First-principles data

Q: What does DFT-PBE give for cubic TiSiO4 (F-43m, No. 216)?
A: The cell volume per atom is 20.9 A^3/atom.

Task: estimate the DFT-PBE result for tetragonal BaCrO2 (P4/mmm, No. 123) (-3% (001) biaxial strain).
Answer: lattice strain Δd/d_0 of the (001) planes 3.059 %

Measurements on unstrained Ni3Sn2S2 (rhombohedral, R-3m) find a density of 6.97 g/cm³ (calculated from X-ray cell). Measurements on unstrained Ni3Sn2S2 (shandite, rhombohedral, R-3m) find a = 5.468, c = 13.192 Å (293 K, hexagonal setting, powder XRD).
Q: What does DFT-PBEsol give for shandite Ni3Sn2S2 (+1% (11-20) biaxial strain)?
A: The unit-cell parameter a is 5.449 Å, the lattice parameter c is 13.17 Å, the crystal density is 7.097 g/cc, the mean nearest-neighbour distance is 2.316 Å, the shortest S–neighbor distance in the first coordination shell is 2.167 Å and the longest S–X distance (X = first-shell neighbor) is 2.170 Å.

Q: What does PET-OMat-S (machine-learned potential) give for AgNa2N (P4/mmm) (remark: without LO-TO splitting)?
A: The maximum zone-center phonon frequency (no LO-TO splitting) is 592 cm⁻¹.

Task: estimate the DFT-PBEsol result for a two-dimensional structure of WSe2.
Answer: conduction band minimum below the vacuum level 3.47 eV

Experiment gives WSi2 (I4/mmm) a formation enthalpy of -94.1 kJ/mol (298 K).
Task: estimate the DFT-PBEsol result for alpha-WSi2 (remark: doubtful: it includes the strain energy of another functional's geometry).
Answer: formation enthalpy -0.44 eV per atom

Q: What does MACE-MPA-0+D3(BJ) (machine-learned potential) give for 1T-HfSe2 (P-3m1, No. 164) (+1% (0001) biaxial strain)?
A: The cell volume per atom is 24.3 A^3/atom.

Task: estimate the optB88-vdW result for a two-dimensional structure of Sb2Te3.
Answer: mean in-plane stiffness (2D Young's modulus) 57.76 N/m

Q: What does DFT-PBE give for trigonal CoNi7Si4 (P-3m1, No. 164) (P = 10 GPa)?
A: The relative volume variation is -4.322 %.

Task: estimate the PET-OMat-S (machine-learned potential) result for a two-dimensional structure of TiSSe.
Answer: formation enthalpy -1.21 eV per atom

In experiments on CuCl (F-43m), the highest zone-centre phonon is 166 cm⁻¹ (4.2 K, inelastic neutron scattering).
Task: estimate the PET-OMat-S (machine-learned potential) result for wurtzite CuCl (remark: without LO-TO splitting).
Answer: maximum zone-center phonon frequency (no LO-TO splitting) 254 cm⁻¹

Task: estimate the DFT-PBEsol result for SrInAlO4 (R3m).
Answer: conduction-band effective mass 0.30 m_e